DFT results

Task: estimate the DFT (PBEsol) result for GeSi4C5 (I-4m2, #119) (using the SnSi4C5 cell parameters).
Answer: mean nearest-neighbour distance 1.937 angstrom and mean distance d_avg of the 4 nearest atoms from the Ge site 1.996 angstrom

Task: estimate the MS2 result for SrFCl (P4/nmm) (remark: doubtful: it includes the strain energy of another functional's geometry).
Answer: formation enthalpy -3.32 eV per atom

Task: estimate the DFT (PBE) result for cuprite Cu2O.
Answer: cell volume per atom 13.4 A^3/atom
Experiment gives Cu2O (Pn-3m) a volume of 12.97 Å³/atom (diffraction).

Task: estimate the DFT (PBE) result for Al4AuNdGe2 (R-3m, #166) ((10-10) biaxial strain, ε∥ = +2%, ε⊥ = 0).
Answer: net magnetization 0.44 μB/atom
As measured, unstrained Al4AuNdGe2 (R-3m) has a saturation moment per atom of 0.1762 μB (single crystal, in a saturating field, along c, 1.8 K, magnetisation at 7 T).

Q: What does PET-MAD-S 1.6 (machine-learned potential) give for Cd2MgS3 (P6_3mc, #186) (+1% isotropic strain within the (10-10) plane)?
A: The cell volume per atom is 24.7 A^3/atom.

Task: estimate the DFT (PBE) result for Nb5Ga13 (Cmmm).
Answer: lattice constant a 3.800 angstrom, length of lattice vector b 40.61 angstrom, lattice parameter c 3.798 angstrom, ρ 7.767 g/cm³, mean nearest-neighbour distance 2.685 angstrom and longest Ga–neighbour distance in the first coordination sphere 3.188 angstrom
In the lab, it shows a = 3.778, b = 40.335, c = 3.778 Å (diffraction, on the paper's own axes).

Task: estimate the DFT (PBEsol) result for L12 PdFe3 (Pm-3m, #221) (ferromagnetic).
Answer: electronic density of states near the Fermi level (within about 0.4 eV) 1.112 states/eV per atom, spin polarization near the Fermi level -52.04 % and largest atomic spin magnetic moment 2.661 Bohr magnetons

Q: What does DFT-LDA give for Pb3S2Te (I4/mmm, #139)?
A: The lattice constant a is 4.289 angstrom, the lattice parameter c is 18.03 angstrom, the ρ is 8.144 g/cm³ and the mean nearest-neighbour distance is 2.919 angstrom.

Q: What does DFT (PBE) give for WGeSi (Pm, #6) (+2% isotropic strain within the (001) plane)?
A: The lattice constant a is 4.751 angstrom, the length of lattice vector b is 4.745 angstrom, the lattice parameter c is 8.010 angstrom, the ρ is 10.47 g/cm³, the mean nearest-neighbour distance is 2.636 angstrom and the shortest center-to-vertex distance in the Ge coordination polyhedron is 2.635 angstrom.

Task: estimate the DFT (PBE) result for Fe2Ge3Si (Fmm2, #42) (applied [001]–[010] shear of +3%).
Answer: electronic density of states near the Fermi level (within about 0.4 eV) 0.420 states/eV per atom and largest atomic spin magnetic moment 1.321 Bohr magnetons

Task: estimate the MACE-MPA-0 (machine-learned potential) result for NiCoRu (C2/m, #12) (remark: without LO-TO splitting).
Answer: ω_max(Γ) 263 cm^-1

Q: What does PBE0@PBE give for rock-salt CsCl (Fm-3m, #225) (4 GPa)?
A: The theoretical Eg (direct) is 7.126 eV.
Experimentally, CsCl (Pm-3m) at ambient pressure has a band gap of 8.2 eV.

Task: estimate the PW91 result for WTa3C4 (C2/c, #15).
Answer: electronic density of states near the Fermi level (within about 0.4 eV) 0.318 states/eV per atom

Q: What does DFT (PBEsol) give for Sn2CuZr (P4/nmm, #129)?
A: The lattice constant a is 4.134 angstrom, the lattice parameter c is 9.148 angstrom, the ρ is 8.332 g/cm³ and the mean nearest-neighbour distance is 2.786 angstrom.
In experiments on it, a = 4.135 Å.

Q: What does GFN1-xTB (tight binding) give for WSSe (P-3m1, #164) (uniaxial strain ∥ [11-20]: -0.75%)?
A: The ΔE vs. the undeformed cell is 0.607 meV atom⁻¹ and the uniaxial stress (+ tensile, − compressive) is -1.454 GPa.

Task: estimate the PET-MAD-S 1.6 (machine-learned potential) result for Mo2WHfN4 (P2/m, #10).
Answer: cell volume per atom 10.5 A^3/atom

Task: estimate the DFT-LDA result for ZrTiS4 (P-3m1, #164) ((0001) biaxial strain, ε∥ = +2.4%, ε⊥ = 0).
Answer: theoretical Eg (direct) 0.217 eV

Q: What does MACE-MPA-0 (machine-learned potential) give for Ti2NdCsO6 (P4/mmm, #123)?
A: The cell volume per atom is 12.7 A^3/atom.

Task: estimate the EAM (force field) result for PdPt5 (P-6m2) (remark: without LO-TO splitting).
Answer: ω_max(Γ) 170 cm^-1

Task: estimate the DFT (PBEsol) result for InGa2N2As (Imm2).
Answer: cell volume per atom 15.9 A^3/atom

Q: What does rev-vdW-DF2 give for BiSbS3 (P3m1)?
A: The cell volume per atom is 25.7 A^3/atom.

Q: What does r2SCAN meta-GGA give for Zn2Ge2N3Cl3 (R3, #146)?
A: The electron band mass is 0.25 m₀.

Q: What does r2SCAN meta-GGA give for AgNb (P4/mmm, #123)?
A: The cell volume per atom is 17.3 A^3/atom.

Q: What does PET-MAD-S 1.6 (machine-learned potential) give for Ta2I (C2/m)?
A: The cell volume per atom is 21.4 A^3/atom.